First-principles data

Crystal  Symmetry  System  measured  Method  Shear modulus [GPa]  E [GPa]
ReTcAlB2  Cmcm  -  -  r²SCAN  151  387
Cu(CO)(BF4)  R3m  -  -  r²SCAN+U+rVV10  3  9
Lu2SiO5  P21/c  -  Lu2SiO5 (C2/c): shear modulus = 71 GPa (polycrystal, 295 K, impulse excitation), Young's modulus = 176 GPa (polycrystal, 295 K, impulse excitation)  r²SCAN  57  148
AlN  Pbam  -  AlN (P63mc): shear modulus = 127 GPa (ceramic, hot pressed, 1% porosity), Young's modulus = 345 GPa (298 K)  r²SCAN  129  321
RbAsP₂O₇  P1̄  -  -  r²SCAN  15  36
IrSi₃As₃  P1  -  -  r²SCAN  84.2  206
pyrochlore Y₂Hf₂O₇  Fd3̄m  -  -  r²SCAN  103  260
Cu₃ScIn₂O₆  P6₃/mcm  -  -  r²SCAN+U  39  108
Sr₆ScGa(BO₃)₆  R3̄  -  -  r²SCAN  53  134
InSb₄Te₇  P3̄m1  -  -  r²SCAN+rVV10  17  43
Cs₃YBiSb  Pccm  -  -  r²SCAN  6  15
Ca₃Fe₂O₇  P2₁  -  -  r²SCAN  68  176
CsIO3  R3m  -  -  r²SCAN  14  36
InSb2S4Cl  C2/m  -  -  r²SCAN+rVV10  19  47
ordered Mg₀.₅Hg₀.₅O  R3̄m  -  -  r²SCAN  29  81
Ge4NbWN8  Pmma  -  -  r²SCAN  75  182
CaYAlGe₂  Pnma  -  -  GGA-PBEsol  54  130
Sc₃CuAl₇Ge  Pmmm  -  -  r²SCAN  75  178
RbAsCl₆  F4̄3m  -  -  r²SCAN+rVV10  5  14
Cr₄CN₃  P6̄m2  -  -  r²SCAN  239  575
AgAuSiSe₃  Cc  -  -  r²SCAN+rVV10  16  42
V3RhN  Pm-3m  -  -  r²SCAN  113  294
FeScI  F-43m  no spin  -  r²SCAN  65.6  166
K2AlOHF5  P2  -  -  r²SCAN  14  37